DFT results

Ni2AuZn (P4/mmm)
functional: PET-OMat-S (machine-learned potential)
volume per atom: 13.2 Å3/atom

Ru6Al4CuNi (P3m1)
functional: PET-OMat-S (machine-learned potential)
second-order elastic constant C44: 55.58 GPa
Poisson's ratio (Hill): 0.314
longitudinal acoustic velocity (polycrystalline average): 5.909 km/s
polycrystalline shear wave velocity: 3.079 km/s
θD from the mean sound velocity: 426.7 K

CeAg3As2 (P-3m1), fixed CeAg3Sb2 cell
functional: r²SCAN
net spin moment: 0.16 μB per atom

C2H8MgN2O4S2 (P2_1/c), pressurized to 2 GPa
functional: HSE06+D3
volume per atom: 11.0 Å3/atom
measured: C2H8MgN2O4S2 (P21/c) at ambient pressure: volume = 12.83 Å³/atom (diffraction)

C28H18N2O2 (P2_1/c), pressurized to 3 GPa
functional: MACE-MPA-0+D3(BJ) (machine-learned potential)
remark: doubtful: it relaxed to a cell whose proportions differ from the given one's by over 8%
volume per atom: 8.6 Å3/atom
measured: C28H18N2O2 (P21/c) at ambient pressure: volume = 9.75 Å³/atom (296 K, diffraction)

MnNi2Al5 (I4/mmm)
functional: SCAN
density of electronic states g(E) within roughly 0.2 eV on either side of the Fermi level: 0.252 states/eV per atom
spin polarization near the Fermi level: -4.05 %
largest local magnetic moment (spin contribution): 3.046 μ_B

CuHg2AlTe4 (Pmn2_1)
functional: HSE
calculated Eg (direct): 0.966 eV
median optical excitation energy: 4.170 eV

Ti2Co4GeAl (P4/mmm)
functional: GGA-PBEsol
volume per atom: 12.0 Å3/atom

Ti3SiB (Cmcm)
functional: r²SCAN
remark: doubtful: two programs disagree under PBEsol
lattice parameter a: 3.346 Å
b: 10.05 Å

LaSmBiO2 (P4/mmm)
functional: GGA-PBEsol
density of electronic states g(E) within roughly 0.2 eV on either side of the Fermi level: 2.258 states/eV per atom
spin polarization near the Fermi level: 93.44 %
largest local magnetic moment (spin contribution): 5.191 μ_B

Nb2Mn3Pt (P6_3/mmc)
functional: LDA
remark: doubtful: it includes the strain energy of another functional's geometry
ΔEf: -0.32 eV per atom

LaIrBiO6 (P-31c)
functional: GGA-PBEsol
net spin moment: 0.11 μB per atom

GeSiO4 (C2221), +0.5% biaxial strain in the (010) plane
functional: HSE06@PBE
calculated Eg (direct): 6.318 eV

Co3Ga (Fm-3m)
functional: PET-OMat-S (machine-learned potential)
ΔEf: -0.09 eV per atom

Sc2CoSn (P4/mmm)
functional: GGA-PBEsol
density of electronic states g(E) within roughly 0.2 eV on either side of the Fermi level: 0.601 states/eV per atom
average band velocity magnitude at EF: 4.017 10⁵ m/s
spin polarization near the Fermi level: -8.85 %
magnetocrystalline anisotropy energy E_MCA (positive favors an easy axis): 0.001 meV/atom
uniaxial magnetocrystalline anisotropy constant Ku (positive for easy axis): 0.011 MJ/m³
orbital magnetic moment of the most magnetic element: 0.036 μ_B

Sr4CuAuAs2 (P4/mmm)
functional: r²SCAN
calculated VBM–CBM gap: 0.35 eV

Nb2NiAl3 (R-3m)
functional: GGA-PBEsol
ΔEf: -0.50 eV per atom

BiBr2I (C2/m)
functional: r²SCAN
calculated Eg (direct): 2.914 eV

GeClBr (C2/m)
functional: rev-vdW-DF2
calculated Eg (direct): 2.355 eV

NbOCl2 (C2/m)
functional: LDA
remark: doubtful: it includes the strain energy of another functional's geometry
ΔEf: -2.21 eV per atom
measured: NbOCl2 (C2): formation enthalpy = -185.1 kcal/mol (298 K)

Rh3Au (Pm-3m)
functional: MACE-MPA-0 (machine-learned potential)
polycrystalline shear modulus in the Voigt-Reuss-Hill approximation: 89.79 GPa
Hill Young's modulus EH: 235.2 GPa
second-order elastic constant C11: 284.6 GPa
second-order elastic constant C12: 167.1 GPa
second-order elastic constant C44: 119.3 GPa
Poisson's ratio (Hill): 0.310

CuAgHgSnTe4 (I-4), (001) in-plane biaxial strain of +2.25%, no out-of-plane cell relaxation
functional: BEEF-vdW
calculated VBM–CBM gap: 0.00 eV

VCu8 (I4/mmm)
functional: GGA-PBEsol
net spin moment: 0.27 μB per atom

CeRuSbO (P4/nmm), fixed CeRuAsO cell
functional: GGA-PBEsol
bulk elastic modulus: 167 GPa

CdSbO2F (P2_1/m)
functional: HSE06+D3
calculated Eg (direct): 3.175 eV

Fe4Pt3Ni (Pmmm)
functional: LDA
density of electronic states g(E) within roughly 0.2 eV on either side of the Fermi level: 0.769 states/eV per atom
spin polarization near the Fermi level: -15.04 %
largest local magnetic moment (spin contribution): 2.721 μ_B

TaIrSi (Pnma)
functional: r²SCAN
ΔEf: -0.88 eV per atom

Co2AlSi2 (P-3m1), +3.38% [1-100]/[11-20] shear strain
functional: PBEsol+DMFT
highest long-lived on-site d-electron moment in the paramagnetic (PM) phase: 0.040 μ_B
max. instantaneous d moment: 1.284 μ_B
quasiparticle mass enhancement factor m*/mb: 1.183

Cu8Sn (I4/mmm)
functional: MS1
ΔEf: 0.01 eV per atom

Pb3ZnS2Te2 (P3m1)
functional: AK13
effective mass of electrons: 0.76 mₑ

Rb2CaMgSb2 (P-4m2), -1% axial strain in the [001] direction
functional: GGA-PBEsol
E_strain: 0.309 meV/atom
uniaxial normal stress (compression negative): -0.260 GPa

RuAgCu2 (P2/m), +1.2% equibiaxial strain in (001)
functional: r²SCAN
distance from Cu to its farthest first-shell neighbor: 2.769 Å
strain perpendicular to the (001) plane: -0.866 %